Simulation summary

We ran PET-OMat-S (machine-learned potential) on K2NaWF6 [Fm-3m] and found that its shear modulus (Hill average) is 19.34 GPa, its Young's modulus (Hill average) is 49.71 GPa, its elastic constant C11 is 82.03 GPa, its elastic constant C12 is 16.86 GPa and its elastic constant C44 is 13.44 GPa.
We ran SevenNet-l3i5 (machine-learned potential) on Al$_5$GaN$_6$ [P31m] and found that its shear modulus (Hill average) is 111.3 GPa, its Young's modulus (Hill average) is 279.7 GPa, its elastic constant C11 is 352.0 GPa, its elastic constant C12 is 132.3 GPa, its elastic constant C13 is 100.3 GPa and its elastic constant C33 is 358.1 GPa.
As measured, Mg3Sb2 (P-3m1) has a shear modulus of 15.7 GPa (resonant ultrasound spectroscopy) and a Young's modulus of 41 GPa (approximate value). We ran DFT (PBEsol) on Mg3Sb2 [P-3m1] and found that its shear modulus (Hill average) is 19.78 GPa, its Young's modulus (Hill average) is 51.89 GPa, its elastic constant C11 is 77.57 GPa, its elastic constant C12 is 39.85 GPa and its elastic constant C13 is 24.02 GPa.
When BrCuILi [P3m1] is calculated with PET-MAD-S 1.6 (machine-learned potential), the shear modulus (Hill average) is 7.07 GPa, the Young's modulus (Hill average) is 19.67 GPa, the elastic constant C11 is 46.99 GPa, the elastic constant C12 is 29.32 GPa, the elastic constant C13 is 19.75 GPa and the elastic constant C33 is 41.54 GPa.
We ran SevenNet-l3i5 (machine-learned potential) on O$_6$PbSrZr$_2$ [Pmm2] and found that its shear modulus (Hill average) is 51.36 GPa, its Young's modulus (Hill average) is 134.6 GPa, its Poisson's ratio (Hill average) is 0.310, its longitudinal speed of sound in a polycrystal is 5.438 km/s, its transverse speed of sound in a polycrystal is 2.853 km/s and its elastic Debye temperature is 384.5 K.
We ran DFT (PBEsol) on Ga5BAs6 [P3m1] and found that its shear modulus (Hill average) is 43.70 GPa, its Young's modulus (Hill average) is 110.1 GPa, its elastic constant C11 is 135.6 GPa, its elastic constant C12 is 48.92 GPa, its elastic constant C13 is 38.84 GPa and its elastic constant C33 is 163.0 GPa.
When Mo$_2$Ti [P$\bar{3}$m1] is calculated with MACE-MPA-0 (machine-learned potential), the shear modulus (Hill average) is 73.55 GPa, the Young's modulus (Hill average) is 197.6 GPa, the elastic constant C11 is 304.0 GPa, the elastic constant C12 is 154.3 GPa, the elastic constant C13 is 173.8 GPa and the elastic constant C33 is 280.0 GPa.
We ran SevenNet-l3i5 (machine-learned potential) on CrN$_8$Nb$_7$ [P$\bar{3}$m1] and found that its shear modulus (Hill average) is 128.8 GPa, its Young's modulus (Hill average) is 332.1 GPa, its Poisson's ratio (Hill average) is 0.289, its longitudinal speed of sound in a polycrystal is 7.480 km/s, its transverse speed of sound in a polycrystal is 4.072 km/s and its elastic Debye temperature is 610.2 K.
We ran PET-OMat-S (machine-learned potential) on C$_2$MoSi [P6$_3$mc] and found that its shear modulus (Hill average) is 74.58 GPa, its Young's modulus (Hill average) is 198.9 GPa, its elastic constant C11 is 299.6 GPa, its elastic constant C12 is 162.8 GPa, its elastic constant C13 is 114.1 GPa and its elastic constant C33 is 415.1 GPa.
When ordered In$_{0.75}$Ga$_{0.25}$P [P$\bar{4}$3m] is calculated with PET-OMat-S (machine-learned potential), the shear modulus (Hill average) is 33.65 GPa, the Young's modulus (Hill average) is 85.58 GPa, the elastic constant C11 is 92.21 GPa, the elastic constant C12 is 47.58 GPa, the elastic constant C44 is 44.32 GPa and the Poisson's ratio (Hill average) is 0.272.
When AlGa$_5$N$_6$ [Cm] is calculated with GFN1-xTB (tight binding), the shear modulus (Hill average) is 52.08 GPa, the Young's modulus (Hill average) is 132.6 GPa, the Poisson's ratio (Hill average) is 0.273, the Vickers hardness (empirical estimate) is 7.864 GPa, the longitudinal speed of sound in a polycrystal is 5.808 km/s and the transverse speed of sound in a polycrystal is 3.244 km/s.
When CuF$_4$Tl [R$\bar{3}$m] is calculated with SevenNet-l3i5 (machine-learned potential), the shear modulus (Hill average) is 11.79 GPa, the Young's modulus (Hill average) is 33.35 GPa, the elastic constant C11 is 72.70 GPa, the elastic constant C12 is 51.06 GPa, the elastic constant C13 is 58.87 GPa and the elastic constant C33 is 125.6 GPa.
We ran MACE-MPA-0 (machine-learned potential) on NiRuSi$_4$ [R$\bar{3}$m] and found that its shear modulus (Hill average) is 16.59 GPa, its Young's modulus (Hill average) is 48.06 GPa, its elastic constant C11 is 170.0 GPa, its elastic constant C12 is 139.3 GPa, its elastic constant C13 is 146.0 GPa and its elastic constant C33 is 228.1 GPa.
When NiPd [Imma] is calculated with EAM (force field), the shear modulus (Hill average) is 49.37 GPa, the Young's modulus (Hill average) is 133.9 GPa, the highest zone-centre vibration of the computed cell is 261.4 cm⁻¹, the energy relative to the R-3m order is -7.104 meV/atom, the Poisson's ratio (Hill average) is 0.356 and the longitudinal speed of sound in a polycrystal is 4.610 km/s.
We ran MACE-MPA-0 (machine-learned potential) on PtSb [P63/mmc] (on the lattice of PtBi) and found that its shear modulus (Hill average) is 25.42 GPa, its Young's modulus (Hill average) is 68.60 GPa, its elastic constant C11 is 105.2 GPa, its elastic constant C12 is 57.86 GPa, its elastic constant C13 is 46.14 GPa and its elastic constant C33 is 185.9 GPa.
In the lab, PbZrO3 (Pm-3m) shows a C11 of 212.3 GPa (cubic perovskite, single crystal, paraelectric phase, about 151 K above the antiferroelectric transition, Brillouin light scattering) and a C44 of 62.6 GPa (cubic perovskite, single crystal, paraelectric phase, close to the antiferroelectric transition temperature, Brillouin light scattering). When cubic perovskite lead(II) zirconate is calculated with CHGNet 0.3.0 (machine-learned potential), the shear modulus (Hill average) is 41.22 GPa, the Young's modulus (Hill average) is 114.6 GPa, the elastic constant C11 is 267.6 GPa, the elastic constant C12 is 127.4 GPa, the elastic constant C44 is 28.46 GPa and the Poisson's ratio (Hill average) is 0.390.
We ran PET-OMat-S (machine-learned potential) on Al$_3$CuNiRh [Amm2] and found that its shear modulus (Hill average) is 63.45 GPa, its Young's modulus (Hill average) is 167.1 GPa, its Poisson's ratio (Hill average) is 0.317, its longitudinal speed of sound in a polycrystal is 6.019 km/s, its transverse speed of sound in a polycrystal is 3.117 km/s and its elastic Debye temperature is 442.1 K.
We ran MACE-MPA-0+D3(BJ) (machine-learned potential) on ordered GaTe0.5Se0.25S0.25 [P3m1, trigonal] and found that its shear modulus (Hill average) is 17.38 GPa, its Young's modulus (Hill average) is 43.95 GPa, its elastic constant C11 is 71.18 GPa, its elastic constant C12 is 22.57 GPa, its elastic constant C13 is 15.59 GPa and its elastic constant C33 is 41.49 GPa.
When ordered Ga$_{0.25}$Al$_{0.75}$As [Pmm2] is calculated with SevenNet-0 (machine-learned potential), the shear modulus (Hill average) is 32.36 GPa, the Young's modulus (Hill average) is 83.34 GPa, the Poisson's ratio (Hill average) is 0.288, the Vickers hardness (empirical estimate) is 4.886 GPa, the longitudinal speed of sound in a polycrystal is 5.234 km/s and the transverse speed of sound in a polycrystal is 2.857 km/s.
When AlGa$_3$In$_2$Sb$_6$ [P3m1] is calculated with PET-MAD-S 1.6 (machine-learned potential), the shear modulus (Hill average) is 25.42 GPa, the Young's modulus (Hill average) is 64.45 GPa, the elastic constant C11 is 83.13 GPa, the elastic constant C12 is 30.55 GPa, the elastic constant C13 is 22.46 GPa and the elastic constant C33 is 98.68 GPa.
Experiment gives InSb (F-43m) a shear modulus of 24.2 GPa (zincblende, isotropic polycrystal average), a Young's modulus of 61.9 GPa (zincblende, isotropic polycrystal average), a C11 of 67 GPa (zincblende, single crystal, 298 K, adiabatic), a C12 of 36.7 GPa (ZnS type, single crystal, adiabatic), a C44 of 30.2 GPa (ZnS type, single crystal, adiabatic) and a Poisson's ratio of 0.298 (isotropic average of measured elastic constants). We ran DFT (PBEsol) on zincblende indium monoantimonide and found that its shear modulus (Hill average) is 20.15 GPa, its Young's modulus (Hill average) is 52.18 GPa, its elastic constant C11 is 60.66 GPa, its elastic constant C12 is 33.29 GPa, its elastic constant C44 is 26.11 GPa and its Poisson's ratio (Hill average) is 0.295.
We ran MACE-MPA-0 (machine-learned potential) on Fe$_2$Ni$_3$Pt$_3$ [P$\bar{4}$m2] and found that its shear modulus (Hill average) is 89.12 GPa, its Young's modulus (Hill average) is 235.2 GPa, its elastic constant C11 is 288.1 GPa, its elastic constant C12 is 180.2 GPa, its elastic constant C13 is 174.6 GPa and its elastic constant C33 is 321.1 GPa.
We ran EAM (force field) on Co3Ni [P2/m] and found that its shear modulus (Hill average) is 90.79 GPa, its Young's modulus (Hill average) is 238.8 GPa, its Poisson's ratio (Hill average) is 0.315, its longitudinal speed of sound in a polycrystal is 6.204 km/s, its transverse speed of sound in a polycrystal is 3.224 km/s and its elastic Debye temperature is 480.2 K.
When NbSi$_6$Ti$_2$ [C222] is calculated with MACE-MPA-0 (machine-learned potential), the shear modulus (Hill average) is 128.0 GPa, the Young's modulus (Hill average) is 313.9 GPa, the Poisson's ratio (Hill average) is 0.226, the longitudinal speed of sound in a polycrystal is 8.850 km/s, the transverse speed of sound in a polycrystal is 5.264 km/s and the elastic Debye temperature is 715.5 K.